{"compound": "PbCd5S2Se4", "space_group": "Cm", "system": "-0.75% uniaxial strain along [010]", "method": "GLLB-SC", "calculated smallest direct gap [eV]": 2.092}
{"compound": "WNb", "space_group": "Pm-3m", "system": "at 4 GPa", "method": "PET-OMat-S (machine-learned potential)", "longitudinal speed of sound in a polycrystal [km/s]": 4.883, "transverse speed of sound in a polycrystal [km/s]": 2.112, "elastic Debye temperature [K]": 277.1}
{"compound": "Mn2SeTe", "space_group": "R-3m", "system": "+2.4% shear strain between [11-20] and [1-100]", "method": "PBE", "magnetic moment [μB/atom]": 0.00}
{"compound": "NbS2 (niobium disulfide)", "system": "atomically thin sheet, +3% biaxial strain in its plane", "method": "PBEsol", "mean distance to the nearest neighbour [Å]": 2.479, "height between the outermost atoms [Å]": 2.995, "shortest distance from Nb to its first shell of neighbours [Å]": 2.479, "longest distance from Nb to its first shell of neighbours [Å]": 2.479}
{"compound": "In4GaP2Sb3", "space_group": "R3m", "method": "PET-OMat-S (machine-learned potential)", "formation energy [eV/atom]": -0.13}
{"compound": "NiFe", "space_group": "R-3m", "method": "r2SCAN", "remark": "doubtful: it includes the strain energy of another functional's geometry", "energy relative to the P4mm structure [meV/atom]": 69.67}
{"compound": "TiZrPTe2", "system": "atomically thin sheet, +2.4% uniaxial strain in its plane, at right angles to a shortest lattice vector", "method": "PBE", "density of states within about 0.2 eV of the Fermi level [states/eV per atom]": 0.444, "energy relative to the unstrained cell [meV/atom]": 4.366, "uniaxial stress, positive in tension [N/m]": 2.470}
{"compound": "rock-salt lead selenide", "observed": "Poisson's ratio = 0.291 (isotropic average of measured elastic constants), longitudinal speed of sound = 3200 m/s (300 K, ultrasonic pulse-echo), transverse speed of sound = 1750 m/s (300 K, ultrasonic pulse-echo), Debye temperature = 138 K (200 K, calorimetric)", "method": "revTPSS", "Poisson's ratio (Hill average)": 0.272, "longitudinal speed of sound in a polycrystal [km/s]": 3.323, "transverse speed of sound in a polycrystal [km/s]": 1.861, "elastic Debye temperature [K]": 200.7}
{"compound": "Fe3MnPtNi", "space_group": "P4mm", "system": "-2.25% biaxial strain in the (001) plane", "method": "PBEsol", "remark": "doubtful", "lattice constant a [Å]": 2.502, "lattice constant c [Å]": 10.85, "density [g/cm³]": 11.65, "mean distance to the nearest neighbour [Å]": 2.470, "shortest distance from Ni to its first shell of neighbours [Å]": 2.477, "longest distance from Ni to its first shell of neighbours [Å]": 2.502}
{"compound": "MgZnO2", "space_group": "Cmmm", "system": "+1.6% biaxial strain in the (001) plane, other dimensions held", "method": "r2SCAN", "energy relative to the unstrained cell [meV/atom]": 4.770, "mean in-plane stress, positive in tension [GPa]": 3.760}
{"compound": "FePtNi", "space_group": "P3m1", "system": "+2% biaxial strain in the (0001) plane", "method": "PBEsol", "lattice constant a [Å]": 2.693, "lattice constant c [Å]": 6.162, "density [g/cm³]": 13.28, "mean distance to the nearest neighbour [Å]": 2.504, "shortest distance from Pt to its first shell of neighbours [Å]": 2.635, "longest distance from Pt to its first shell of neighbours [Å]": 2.693}
{"compound": "Cs2Mn3HfF12", "space_group": "R-3m", "method": "PBE+U", "magnetic moment [μB/atom]": 0.28}